Calculated properties

We ran SevenNet-l3i5 (machine-learned potential) on trigonal diiron silicide (Fe2Si) (P-3m1, no. 164) and found that its volume per atom is 11 Å3/atom.
When tetragonal ZnPd2Ag (P4/mmm, no. 123) (Cmmm starting structure) is calculated with HSE06 hybrid DFT, the B_0 is 133 GPa.
Experiment gives C8H6N2O2S4 (P-1) a volume of 12.81 Å³/atom (298 K, diffraction). We ran HSE06+D3 on triclinic C8H6N2O2S4 (P-1, no. 2) and found that its volume per atom is 13 Å3/atom.
We ran DSH on CaZnGe2O6 (R-3) and found that its computed E_g (direct) is 7.259 eV.
When orthorhombic Bi2ScSb (Cmc21, no. 36) is calculated with AM05, the DOS near E_F (about ±0.2 eV) is 0.558 states/eV per atom.
We ran GGA-PBEsol on Zr4PtIn2Ga (P4/mmm) and found that its DOS near E_F (about ±0.4 eV) is 0.702 states/eV per atom and its energy relative to the I4/mmm ordering is -22.57 meV per atom.
We ran TM on Co2Al3 (I4/mmm) and found that its net spin moment is 0.2 μ_B/atom.
We ran r²SCAN+rVV10 on rhombohedral ScGe2BiS5 (R3m, no. 160) and found that its density ρ is 4.536 g/cc, its average distance from each atom to its closest neighbor is 2.557 Å, its lattice parameter a is 3.755 Å and its lattice parameter c is 50.31 Å.
When tetragonal TiZrBa2O6 (P4/mmm, no. 123) is calculated with DD-r²SCANH, the computed E_g (direct) is 3.849 eV and the median optical transition energy is 9.742 eV.
We ran r2SCAN meta-GGA on BaPO3 (Fm-3m) and found that its volume per atom is 12 Å3/atom.
When orthorhombic Al5Co3Ti (Imm2, no. 44) is calculated with r2SCAN meta-GGA, the ΔE_f is -0.2 eV per atom.
When orthorhombic PtRu5W2 (Amm2, no. 38) is calculated with PET-OMat-S (machine-learned potential), the Voigt–Reuss–Hill shear modulus is 150.0 GPa, the modulus of elasticity (Hill average) is 382.7 GPa, the Poisson's ratio from the Hill-averaged bulk and shear moduli is 0.276, the longitudinal sound velocity v_l (polycrystalline) is 5.623 km/s, the speed of sound (shear waves, polycrystal) is 3.129 km/s and the elastic Debye temperature θ_D is 425.7 K.
We ran SevenNet-0+D3(BJ) (machine-learned potential) on tetragonal CaBa2Se2F2 (P-4m2, no. 115) and found that its volume per atom is 27 Å3/atom.
We ran SevenNet-l3i5 (machine-learned potential) on tetragonal AlZnCo2Rh2Ti2 (P-4m2, no. 115) (P-4m2 ordering, 33% unlike pairs) and found that its volume per atom is 13 Å3/atom.
We ran GGA-PBEsol on Ga3Al5N7As (P3m1) and found that its DOS near E_F (about ±0.4 eV) is 0.086 states/eV per atom.
When ScHfCu4Ga2 (P4/mmm) is calculated with rMS-RPBEl, the DOS near E_F (about ±0.2 eV) is 0.579 states/eV per atom.
When InSnP (I4mm) is calculated with GGA-PBEsol, the computed band-gap energy is 0.0 eV.
We ran HSE06 hybrid DFT on cubic strontium metasilicate (SrSiO3) (Pm-3m, no. 221) (-1% isotropic strain within the (001) plane) and found that its average electron effective mass is 0.34 m₀.
When FeCo3 (P63/mmc) is calculated with PBEsol+DMFT, the maximum PM-phase persistent d-shell moment is 1.800 Bohr magnetons, the highest instantaneous on-site magnetic moment of the d electrons is 2.396 Bohr magnetons and the quasiparticle mass renormalization is 2.675.
When monoclinic MoWY2Si2C (Cm, no. 8) ([001] axis strained by +2%, remaining dimensions unchanged) is calculated with SOGGA11, the DOS near E_F (about ±0.2 eV) is 0.286 states/eV per atom, the ΔE vs. the undeformed cell is 4.085 meV per atom and the σ (uniaxial, tension positive) is 3.877 GPa.
We ran rVV10 on monoclinic VWTe4 (Cm, no. 8) and found that its DOS near E_F (about ±0.2 eV) is 0.479 states/eV per atom.
We ran GGA-PBEsol on orthorhombic CoIr2Ta (Amm2, no. 38) and found that its elastic Debye temperature θ_D is 421.5 K.
We ran r2SCAN meta-GGA on tetragonal Pb4MgSSe4 (I4/m, no. 87) and found that its ΔE_f is -0.8 eV per atom.
We ran r²SCAN+D3(BJ) on trigonal VTi3C2P2 (P-3m1, no. 164) and found that its computed band-gap energy is 0.0 eV.